DFT results

## BaCuSbSe3 (P21/m, #11)
PBEsol results
Hill-averaged shear modulus G_H: 24.47 GPa
isotropic Young's modulus in the Voigt–Reuss–Hill (VRH) scheme: 61.90 GPa
ν_VRH: 0.265
polycrystalline longitudinal elastic wave velocity v_l: 3.608 km/s
aggregate shear-wave velocity V_S: 2.041 km/s

## NaScS2 (P-3m1)
evGW0@r2SCAN results
theoretical smallest direct gap: 4.718 eV

## ZnSe (zinc selenide) (P3m1, #156), (0001) in-plane biaxial strain of +2%
r2SCAN results
out-of-plane strain normal to (0001): -1.170 %

## La2Mn2O3Se2 (I4/mmm)
PBEsol+DMFT results
largest long-lived d-shell local moment in the paramagnetic state: 4.779 Bohr magnetons
largest instantaneous d-electron local moment: 4.802 Bohr magnetons

## BaPdCuGa (R3m), -3% biaxial strain in the (0001) plane
r2SCAN results
DOS within ~0.2 eV of E_F: 0.578 states/eV per atom
Fermi-surface average of v_F: 5.526 10⁵ m/s
average in-plane stress (tensile positive): -4.327 GPa

## GaAsO4 (gallium arsenate) (I41/amd, #141)
r2SCAN+D4 results
remark: doubtful: it includes the strain energy of another functional's geometry
E_form: -1.52 eV atom⁻¹
lab value: GaAsO4 (P3121): formation enthalpy = -240.6 kcal/mol (298 K)

## zirconium titanium fluoride ZrTiF6 (Fm-3m, #225)
SOGGA results
remark: not the ground state
DOS within ~0.4 eV of E_F: 0.440 states/eV per atom
spin polarisation near the Fermi level: 92.08 %
maximum spin magnetic moment on a single atom: 1.421 Bohr magnetons

## Mg2Ni3In (R-3m)
LDA results
DOS within ~0.2 eV of E_F: 0.624 states/eV per atom

## Cu2ZnSnS4 (CZTS) (I-4, #82), uniaxial strain ∥ [001]: +1%
r2SCAN+SOC results
volume: 19.9 A^3/atom
lab value: unstrained Cu2ZnSnS4 (I-4): volume = 20.02 Å³/atom (293 K, diffraction)

## L12 TaRh3, uniaxial strain ∥ [110]: -2.4%
r2SCAN results
volume: 14.2 A^3/atom
lab value: unstrained TaRh3 (Pm-3m): volume = 14.38 Å³/atom (diffraction)

## Ag-Zn-Cd compound Ag2ZnCd (I-4m2, #119)
HSE03 results
theoretical band-gap energy: 0.00 eV

## beta-tungsten monoboride (Cmcm, #63), uniaxial strain ∥ [001]: +1%
r2SCAN results
volume: 10.4 A^3/atom
lab value: unstrained WB (I41/amd): volume = 10.27 Å³/atom (diffraction)